DFT results

Hg<sub>2</sub>ZnCdS<sub>4</sub> in Cm, periodic 1/1 multilayer
functional: HSE06
heat of formation: -0.52 eV per atom

NiPdB in P4/mbm, periodic 1/1 multilayer
functional: r2SCAN+rVV10
heat of formation: -0.14 eV per atom

PuIr3B2 in P6/mmm
functional: PET-OMat-S (machine-learned potential)
heat of formation: -0.56 eV per atom

Ta2Co in I4/mcm
functional: LDA
remark: doubtful: it includes the strain energy of another functional's geometry
heat of formation: -0.28 eV per atom

ordered Ta<sub>0.25</sub>Nb<sub>0.75</sub>Co in I4mm
functional: PBEsol
heat of formation: -0.05 eV per atom

AgHgAlGaO<sub>4</sub> in P-6m2, periodic 2/2 multilayer
functional: WC
remark: doubtful: it includes the strain energy of another functional's geometry
heat of formation: -1.65 eV per atom

Mo2NiPt in Pmm2, 1 + 1 superlattice
functional: SevenNet-0 (machine-learned potential)
heat of formation: -0.25 eV per atom

NiCo<sub>3</sub>Al<sub>2</sub> in P4/mmm
functional: r2SCAN-L
remark: doubtful: it includes the strain energy of another functional's geometry
heat of formation: -0.32 eV per atom

NiAuSn4 in P4/mmm
functional: MACE-MPA-0 (machine-learned potential)
heat of formation: -0.14 eV per atom

CrMoAs<sub>4</sub> in P-3m1, periodic 2/2 multilayer
functional: r²SCAN
heat of formation: -0.07 eV per atom

ZrSnS<sub>2</sub>Se<sub>2</sub> in Cc
functional: rSCAN
remark: doubtful: it includes the strain energy of another functional's geometry
heat of formation: -1.01 eV per atom

Pt2Al in I4/mmm
functional: r²SCAN
heat of formation: -0.87 eV per atom
experimental value: Pt2Al (Pmma): formation enthalpy -264 kJ/mol (quoted from the de Boer 1988 and Pretorius 1991 compilations)